First-principles data

holmium scandium oxide HoScO3 (space group Cm) by r²SCAN → formation energy -3.9 eV/atom
Fe2P2O7 (space group C2/m) by r2SCAN+U → volume 11 Å³/atom [observed: Fe2P2O7 (P21/c): volume 10.37 Å³/atom (296 K, diffraction)]